Tm2Ni2Sn (P4/mbm): theory against experiment

Lattice constant a. Calculations give 7.291 Å with PBE. Measurements give 7.252 Å (X-ray diffraction).

Lattice constant c. Calculations give 3.604 Å with PBE. Experiment gives 3.628 Å (X-ray diffraction).